## Be6P2BiAs (space group Fmm2)
PBE results
E_form: 0.0 eV per atom

## LiAuSn2 (10-10) (space group P-3m1), slab thickness = 3.7 Å
LDA results
surface energy σ: 0.7 J/m²

## TaPO5 (space group P4/nmm), (100) surface, 9.7 Å film
PET-MAD-S 1.6 (machine-learned potential) results
surface energy σ: 1.5 J/m²

## Na6MnCl8 (space group Fm-3m)
LDA results
largest atomic spin magnetic moment: 4.308 μB

## SnSSe (110) (space group Imma), slab thickness = 10.6 Å
r2SCAN results
E_vac − E_VBM: 6.0 eV

## GeSb2Se4 (space group R3m)
rev-vdW-DF2 results
unit-cell edge length a: 4.034 Å
cell parameter along the c axis: 38.82 Å

## PtCu3 (space group P2/m), (100) surface, 4.2 Å film
LDA results
surface energy σ: 2.4 J/m²

## SrRuO3 (space group Pnma), (001) surface, 8.3 Å film
r2SCAN results
calculated energy band gap: 0.0 eV
expt.: bulk SrRuO3 (Pnma): band gap = 0 eV (a metal, no gap)

## tin dioxide (0001) (space group P3221), slab thickness = 10.6 Å
LDA results
remark: doubtful: it includes the strain energy of another functional's geometry
surface energy σ: 0.4 J/m²

## ditantalum nitride (110) (space group I41/amd), slab thickness = 4.6 Å
PBEsol results
mean nearest-neighbour distance: 2.019 Å
slab thickness between the outermost nuclei: 3.098 Å
shortest interatomic distance: 1.955 Å

## Y2ScTl9 (space group P-3m1)
MACE-MPA-0 (machine-learned potential) results
arithmetic mean of the Voigt and Reuss shear moduli: 18.32 GPa
Hill Young's modulus E_H: 48.84 GPa
elastic constant C11: 77.11 GPa
elastic constant C12: 35.87 GPa
elastic constant C13: 32.58 GPa
elastic constant C33: 81.19 GPa

## YTaO4 (space group P21)
MACE-MPA-0 (machine-learned potential) results
arithmetic mean of the Voigt and Reuss shear moduli: 76.65 GPa
Hill Young's modulus E_H: 197.8 GPa
expt.: YTaO4 (P2/c): Young's modulus = 182 GPa (film, nanoindentation)

## ZrMo2N3 (space group Cmc21)
PBEsol results
calculated energy band gap: 0.0 eV

## Sc2InN3 (space group P-3m1), neutral interstitial N (N(i)), +3% equibiaxial strain in (0001) ∥ cubic {111}, supercell size: 24 atoms, pure elemental reservoirs
r2SCAN results
ΔE_f: 3.3 eV

## bismuth oxysulfide (101) (space group I4/mmm), slab thickness = 7.4 Å
PBE results
surface energy σ: 0.3 J/m²

## ordered Cd0.25Zn0.75Se0.5Te0.5 (space group Cmm2)
Stillinger-Weber (force field) results
arithmetic mean of the Voigt and Reuss shear moduli: 28.58 GPa
Hill Young's modulus E_H: 74.63 GPa